| compound | space group | case | theory | remark | result | measured |
|---|---|---|---|---|---|---|
| Pd$_2$Sn$_3$ | P6$_3$/mmc, hexagonal | - | SevenNet-l3i5 (machine-learned potential) | - | polycrystalline shear modulus in the Voigt-Reuss-Hill approximation 14.42 GPa; polycrystalline Young's modulus (Hill) 40.74 GPa; elastic stiffness coefficient c$_{11}$ 91.85 GPa; elastic stiffness coefficient c$_{12}$ 69.13 GPa; elastic stiffness coefficient c$_{13}$ 66.90 GPa; elastic stiffness coefficient c$_{33}$ 113.6 GPa | - |
| PPtRu | F-43m, cubic | - | PET-OMAD-S (machine-learned potential) | without LO-TO splitting | highest Γ-point phonon frequency 325 cm⁻¹ | - |
| Cu$_2$Mg$_3$P$_4$Zn$_2$ | P-3m1, trigonal | - | MVS | doubtful: the gap is so narrow that the bands may be crossed or inverted | theoretical bandgap 0.10 eV | - |
| KMoO$_6$Os | P312, trigonal | on the lattice of KCrOsO6 | DFT (PBEsol) | doubtful: two programs disagree under PBEsol | max. atomic spin moment m$_s$ 1.718 Bohr magnetons | - |
| GaInN$_4$Sc$_2$ | Imm2, orthorhombic | - | HSE06 hybrid DFT | - | cell volume per atom 13.9 Å³/atom | - |
| Ir$_2$MnPr$_2$ | C2/m, monoclinic | - | PET-OMat-S (machine-learned potential) | - | Debye temperature Θ$_D$ from the average sound velocity 185.9 K | - |
| ordered SrTe$_{0.5}$Se$_{0.5}$ | P4/mmm, tetragonal | - | HSE06 hybrid DFT | - | theoretical bandgap 1.50 eV | - |
| NiP$_2$Si | P-4m2, tetragonal | -0.5% biaxial strain in the (001) plane | r2SCAN meta-GGA | - | cell volume per atom 16.5 Å³/atom | - |
| Fe6PtNi | Fm-3m | +2.25% biaxial strain in the (110) plane | EAM (force field) | - | cell volume per atom 11.4 Å³/atom | - |
| Fe$_6$Ge$_4$Si$_2$Ti | P6/mmm, hexagonal | -1.5% uniaxial strain along [1-100] | r2SCAN meta-GGA | - | theoretical bandgap 0.00 eV | - |
| Al$_3$GaNb$_4$Ru$_4$Ti$_4$ | P-43m, cubic | - | optB88-vdW | - | theoretical bandgap 0.00 eV | - |
| N$_2$SrZr | I-42d, tetragonal | at 6 GPa | HSE06 hybrid DFT | - | length of lattice vector a 5.815 angstrom; c 7.809 angstrom; D$_{calc}$ 5.203 g/cm³; mean nearest-neighbour (NN) spacing 2.175 angstrom; minimum first-shell distance around Sr 2.534 angstrom; d$_{max}$ from Sr to its first coordination shell 2.534 angstrom | - |
| C$_6$H$_4$ClNO | P2$_1$, monoclinic | at 1.5 GPa | rVV10 | doubtful | average electron effective mass 4.78 m0 | - |
| Ag$_9$NiTa$_2$ | I4/mmm, tetragonal | I4/mmm order with 67% unlike pairs | MACE-MPA-0 (machine-learned potential) | - | incompressibility 109 GPa | - |
| InGa6P4Sb3 | Cm | +1% uniaxial strain along [010] | r2SCANh | - | theoretical direct band gap 0.867 eV; median optical transition energy E$_{med}$ 4.338 eV | - |
| UCd | P4/mmm | - | optB88-vdW | - | density of states within about 0.2 eV of the Fermi energy 1.782 states/eV per atom; Fermi velocity averaged over the Fermi surface 2.516 10⁵ m/s; electron spin polarization in an energy window around E$_F$ 28.91 %; max. atomic spin moment m$_s$ 1.477 Bohr magnetons | - |
| UCuSb | P63/mmc | - | HSE06 hybrid DFT | - | electron spin polarization in an energy window around E$_F$ 1.25 %; max. atomic spin moment m$_s$ 2.395 Bohr magnetons | - |
| Cd$_2$SSe$_3$Te$_2$Zn$_4$ | Cm, monoclinic | -1% biaxial strain in the (001) plane | HSE06 hybrid DFT | - | theoretical bandgap 1.81 eV | - |
| Ta$_5$V$_3$ | P4/mmm, tetragonal | +1% biaxial strain in the (001) plane | r2SCAN meta-GGA | - | cell volume per atom 16.5 Å³/atom | - |
| AgBiSeTe | R-3m, rhombohedral | - | BLYP | doubtful | directionally averaged hole effective mass (harmonic mean) 0.448 m0 | - |
| AlMnRuZr | F-43m, cubic | -1.6% uniaxial strain along [001] | PET-OMat-S (machine-learned potential) | - | strain energy E$_s$ 1.910 meV atom⁻¹; tension-positive uniaxial stress -2.490 GPa | - |
| cadmium(II) telluride | P4$_2$/mnm, tetragonal | +2.25% shear strain between [001] and [110] | HSE06 hybrid DFT | - | average electron effective mass 0.11 m0 | unstrained CdTe (zincblende, F-43m): electron mass = 0.11 m_e (300 K) |
| Mn3Fe4 | I4/mmm | - | MACE-MPA-0 (machine-learned potential) | - | cell volume per atom 11.2 Å³/atom | - |
| As$_3$B$_3$Ga$_2$Sb$_2$ | Imm2, orthorhombic | - | SG4 | - | density of states within about 0.2 eV of the Fermi energy 0.092 states/eV per atom | - |
| Al$_2$LaO$_6$Y | P4/mmm, tetragonal | - | r2SCAN+SOC | - | theoretical bandgap 3.68 eV | - |
| FeMgPdPt | Pmm2, orthorhombic | - | r2SCAN meta-GGA | - | density of states within about 0.4 eV of the Fermi energy 0.509 states/eV per atom; electron spin polarization in an energy window around E$_F$ -56.20 %; max. atomic spin moment m$_s$ 3.371 Bohr magnetons; E − E(Pmmm ordering) -3.309 meV atom⁻¹ | - |
| CSe2 | Pa-3 | - | PBEsol+D3 | doubtful: it includes the strain energy of another functional's geometry | energy per atom referenced to the P42/mnm structure -15.32 meV atom⁻¹ | - |
| C$_{24}$H$_{28}$N$_2$O$_4$ | C2/c, monoclinic | at 2 GPa | r2SCAN+rVV10 | - | cell volume per atom 8.0 Å³/atom | C24H28N2O4 (C2/c) at ambient pressure: volume = 9.47 Å³/atom (173 K, diffraction) |
| Mo$_2$V$_7$ | C2/m, monoclinic | - | r2SCAN meta-GGA | - | minimum first-shell distance around V 2.577 angstrom; d$_{max}$ from V to its first coordination shell 3.052 angstrom | - |
| NbPt$_3$ | Pm-3m, cubic | - | HSE06 hybrid DFT | - | cell volume per atom 15.5 Å³/atom | NbPt3 (P21/m): volume = 15.35 Å³/atom (diffraction) |
| OSc$_2$Ti | P6$_3$/mmc, hexagonal | +2% biaxial strain in the (0001) plane | rev-vdW-DF2+U | - | density of states within about 0.2 eV of the Fermi energy 0.797 states/eV per atom | - |
| MgNiN | P4/mmm | - | vdW-DF2 | - | elastic stiffness coefficient c$_{33}$ 441.7 GPa; elastic stiffness coefficient c$_{44}$ 39.09 GPa; Poisson's ratio ν$_H$ in the Hill approximation 0.287; longitudinal wave velocity of the polycrystalline aggregate 6.787 km s⁻¹; polycrystalline shear wave velocity 3.708 km s⁻¹; Debye temperature Θ$_D$ from the average sound velocity 531.9 K | - |